Simulation summary

## rhombohedral MgZn₄O₅ (R3̄m, No. 166), -1% biaxial strain in the (0001) plane
r2SCAN results
out-of-plane strain ε⊥ for the (0001) orientation: 0.744 %

## trigonal Hg₄SSeTe₂ (P3m1, No. 156), +2.4% uniaxial strain along [0001]
r2SCAN results
energy relative to the unstrained structure: 3.282 meV per atom
uniaxial normal stress (compression negative): 1.412 GPa

## tetragonal Ge₂TiO₆ (I4/mmm, No. 139), on the lattice of Hf2TiO6
r2SCAN results
remark: doubtful
DOS within ~0.2 eV of EF: 0.040 states/eV per atom

## molybdenum(IV) selenide (MoSe₂), atomically thin sheet
PBE results
mean NN distance: 2.543 angstrom
vertical height h between the lowest and highest atoms: 3.342 angstrom
cell length a: 3.320 angstrom
⟨d⟩ from the Mo site to its 6 NNs: 2.543 angstrom

## monoclinic ZrTi₃Si₃Ge (Pm, No. 6), -2.25% biaxial strain in the (001) plane
PET-OMat-S (machine-learned potential) results
mean atomic volume: 15.6 Å³ per atom

## WMoSSe3 (Cm), +3.6% shear strain between [010] and [100]
GW (G0W0@PBEsol) results
remark: doubtful: the k-points may have missed a band edge, or a crossing of bands
calculated smallest direct gap: 1.625 eV

## stannic selenide (SnSe₂), atomically thin sheet, +1% biaxial strain in its plane
SevenNet-0 (machine-learned potential) results
energy relative to the unstrained structure: 1.446 meV per atom
avg. in-plane σ2D (tension > 0): 0.522 N/m

## monoclinic InGa₄AlN₆ (Cm, No. 8), +2% biaxial strain in the (010) plane
GFN1-xTB (tight binding) results
mean atomic volume: 13.9 Å³ per atom

## B19 MoPt
PBE results
remark: doubtful: it includes the strain energy of another functional's geometry
E_form: -0.33 eV per atom

## hafnium(IV) selenide (HfSe₂), atomically thin sheet, +1% biaxial strain in its plane
PBE results
calculated smallest direct gap: 1.240 eV

## monoclinic GaAlNP (Pm, No. 6), +6.75% shear strain between [010] and [100]
r2SCAN+D3(BJ) results
DOS within ~0.2 eV of EF: 0.053 states/eV per atom

## tetragonal Ag₂FCl (P4/mmm, No. 123)
PBE+D3(BJ) results
mean atomic volume: 18.1 Å³ per atom

## A15 Mo₃Os (Pm3̄n, No. 223)
TPSS results
calculated bandgap: 0.00 eV
observed: band gap = 0 eV (A15, a metal, no gap)

## Ru3Ni (P-6m2), +3% biaxial strain in the (0001) plane
PET-OMat-S (machine-learned potential) results
lowest zone-centre optic mode frequency (negative when imaginary): 130.0 1/cm

## trigonal CeOTe (P3m1, No. 156), +1.6% biaxial strain in the (11-20) plane
PET-OMat-S (machine-learned potential) results
mean atomic volume: 25.9 Å³ per atom

## willemite-II trisilicon tetranitride (I4̄3d, No. 220), +1.12% shear strain between [001] and [110]
GFN1-xTB (tight binding) results
energy relative to the unstrained structure: 0.534 meV per atom
τ: 1.463 GPa

## cubic NiCu₂ (Fm3̄m, No. 225)
PBE results
D_calc: 7.486 g/cc
mean NN distance: 2.374 angstrom
cell length a: 5.483 angstrom
⟨d⟩ from the Cu site to its 4 NNs: 2.374 angstrom

## AlB2-type tantalum diboride
optB88-vdW results
remark: doubtful: it includes the strain energy of another functional's geometry
E_form: -0.59 eV per atom
observed: formation enthalpy = -209.2 kJ/mol (hexagonal, 298 K)

## hexagonal close-packed elemental ruthenium, -0.8% biaxial strain in the (10-10) plane
PBE results
mean atomic volume: 13.6 Å³ per atom
observed: unstrained Ru (P63/mmc): volume = 13.57 Å³/atom (diffraction)

## trigonal Ta₃W₃Al₂C₄ (P3̄m1, No. 164)
PBE results
remark: without LO-TO splitting
top zone-centre optical mode: 690 1/cm

## hexagonal NbTiSi₂ (P6̄m2, No. 187)
PET-MAD-S 1.6 (machine-learned potential) results
lowest zone-centre optic mode frequency (negative when imaginary): 161.1 1/cm

## bct elemental tin (I4/mmm, No. 139)
revPBE results
bulk modulus: 44 GPa
observed: bulk modulus = 56.65 GPa (body-centered tetragonal, high-pressure phase, extrapolated to zero pressure, diamond anvil XRD)

## rhombohedral magnesium germanium nitride (MgGeN₂) (R3̄m, No. 166)
PBEsol results
directionally averaged hole effective mass (harmonic mean): 0.702 m₀
Voigt–Reuss–Hill shear modulus: 152.8 GPa
Hill Young's modulus EH: 364.5 GPa
second-order elastic constant C11: 454.1 GPa
second-order elastic constant C12: 113.6 GPa

## orthorhombic BC₂N (P222₁, No. 17)
PBE results
lowest zone-centre optic mode frequency (negative when imaginary): 687.7 1/cm
one-third of the trace of the high-frequency dielectric tensor: 5.653

## AgLiCl2 (R-3m), +0.5% uniaxial strain along [0001]
PBEsol results
lowest zone-centre optic mode frequency (negative when imaginary): 83.82 1/cm

## GaAlAsSb (P3m1), -1.5% biaxial strain in the (0001) plane, other dimensions held
PET-MAD-S 1.6 (machine-learned potential) results
remark: without LO-TO splitting
top zone-centre optical mode: 367 1/cm

## monoclinic HfSi₃O₈ (C2/m, No. 12), +1.5% shear strain between [010] and [100]
SevenNet-l3i5 (machine-learned potential) results
energy relative to the unstrained structure: 1.052 meV per atom
τ: 2.475 GPa

## trigonal K₃NaAg₈ (P3m1, No. 156)
PBE results
DOS within ~0.4 eV of EF: 0.285 states/eV per atom

## hexagonal Zr₆AlSiC₄ (P6̄m2, No. 187)
PET-OMat-S (machine-learned potential) results
remark: without LO-TO splitting
top zone-centre optical mode: 586 1/cm

## hexagonal WMoS₄ (P6̄m2, No. 187), +1.2% uniaxial strain along [0001]
PBE+D3(BJ) results
energy relative to the unstrained structure: 0.345 meV per atom
uniaxial normal stress (compression negative): 0.707 GPa

## tetragonal ZnSc₂SiO₆ (I4/m, No. 87)
r2SCAN+D3(BJ) results
remark: without LO-TO splitting
top zone-centre optical mode: 920 1/cm

## CuSbSe2 (Immm)
PBE+D3(BJ) results
DOS within ~0.2 eV of EF: 0.191 states/eV per atom
ΔE (vs. P4mm phase): 116.7 meV per atom